## BaAgGe in P6̄m2
LDA results
DOS near EF (about ±0.2 eV): 0.954 states/eV per atom
mean Fermi speed: 3.128 10⁵ m/s
direction-averaged Drude plasma frequency: 3.937 eV
in-plane Drude plasma frequency: 4.515 eV
Drude plasma energy ħω_p along the c axis: 2.394 eV
bulk resistivity × MFP, directional mean: 15.25 10⁻¹⁶ Ω m²

## Si4C3Ge in P-43m, +1% biaxial strain in the (001) plane
LDA results
DOS near EF (about ±0.2 eV): 0.137 states/eV per atom
total energy per atom referenced to zero strain: 2.007 meV/atom
mean biaxial stress (tension positive): 2.962 GPa

## Zr₃PtPd₂Al₃ in P6̄2m
r²SCAN-L results
DOS near EF (about ±0.2 eV): 0.697 states/eV per atom

## NbIrAl2 in P4/mmm
r²SCAN results
DOS near EF (about ±0.2 eV): 0.260 states/eV per atom
mean Fermi speed: 6.741 10⁵ m/s
Voigt–Reuss–Hill shear modulus: 103.2 GPa
Hill-averaged Young's modulus: 262.1 GPa
second-order elastic constant C11: 362.3 GPa
second-order elastic constant C12: 96.76 GPa

## TiNb₅ in Cmmm, at 7.5 GPa
BEEF-vdW results
DOS near EF (about ±0.2 eV): 1.565 states/eV per atom

## WMo₃N₄ in P3̄m1
r²SCAN+SOC results
DOS near EF (about ±0.2 eV): 0.342 states/eV per atom

## ScHfTi₂O₄ in P2/m
MS0 results
DOS near EF (about ±0.2 eV): 0.555 states/eV per atom

## YRu2GeAs in I4mm
r²SCAN results
DOS near EF (about ±0.2 eV): 0.342 states/eV per atom

## MgNb₂Si₂ in P4/mbm, on the lattice of MgMo2Si2
HSE06 results
DOS near EF (about ±0.2 eV): 0.454 states/eV per atom

## VGe2 in I4/mmm
PBEsol results
DOS near EF (about ±0.2 eV): 0.425 states/eV per atom
mean Fermi speed: 4.850 10⁵ m/s
direction-averaged Drude plasma frequency: 4.586 eV
in-plane Drude plasma frequency: 4.915 eV
Drude plasma energy ħω_p along the c axis: 3.845 eV
bulk resistivity × MFP, directional mean: 12.85 10⁻¹⁶ Ω m²

## Sc2AlN in P63/mmc
PBEsol results
DOS near EF (about ±0.2 eV): 0.573 states/eV per atom
Voigt–Reuss–Hill shear modulus: 78.92 GPa
Hill-averaged Young's modulus: 191.7 GPa
second-order elastic constant C11: 220.6 GPa
second-order elastic constant C12: 64.13 GPa
second-order elastic constant C13: 51.98 GPa

## MgPt₆Sn in P4/mmm, on the lattice of MgPt6Al
OFR2 results
DOS near EF (about ±0.2 eV): 0.635 states/eV per atom

## CuPtB2 in I-4m2, at 4.5 GPa
r²SCAN results
DOS near EF (about ±0.2 eV): 0.257 states/eV per atom
mean Fermi speed: 8.086 10⁵ m/s

## CaPtSn in P4/nmm
HSE06 results
DOS near EF (about ±0.2 eV): 0.451 states/eV per atom

## Rh₂CuIn₃ in Cmmm
r²SCAN+rVV10 results
DOS near EF (about ±0.2 eV): 0.414 states/eV per atom

## AlSc₃Ru₂ in P4/mmm
AM05 results
DOS near EF (about ±0.2 eV): 0.503 states/eV per atom

## TiPtNiZn in I4̄m2, -1.5% uniaxial strain along [100]
vdW-DF-cx results
remark: doubtful: the average over energy may be far from the value at the Fermi level itself, and can even change the other way
DOS near EF (about ±0.2 eV): 0.597 states/eV per atom

## Zn₃SnO in Pm3̄m
LDA results
DOS near EF (about ±0.2 eV): 0.382 states/eV per atom

## Ga3Al2N3As2 in R3m
PBEsol results
DOS near EF (about ±0.2 eV): 0.149 states/eV per atom

## Ca2Au3Ga in Cm
HSE06 results
DOS near EF (about ±0.2 eV): 0.432 states/eV per atom

## CuAgBi in P6₃mc, on the lattice of CuInBi
MS2 results
DOS near EF (about ±0.2 eV): 0.416 states/eV per atom

## AuPd₄In in P3m1, on the lattice of AuAg4In
LDA results
remark: doubtful
DOS near EF (about ±0.2 eV): 1.137 states/eV per atom

## Si2CGe in P63mc
r²SCAN results
DOS near EF (about ±0.2 eV): 0.145 states/eV per atom

## face-centered cubic Au, -1.5% biaxial strain in the (111) plane
r²SCAN+rVV10 results
DOS near EF (about ±0.2 eV): 0.268 states/eV per atom
mean Fermi speed: 14.28 10⁵ m/s
direction-averaged Drude plasma frequency: 9.199 eV
in-plane Drude plasma frequency: 9.251 eV
Drude plasma energy ħω_p along the c axis: 9.096 eV
bulk resistivity × MFP, directional mean: 8.418 10⁻¹⁶ Ω m²
observed: unstrained Au (Fm-3m): plasma energy 9.03 eV (Drude fit by eye to infrared optical constants), plasma energy 9 eV, plasma energy 9.01 eV (unscreened Drude value)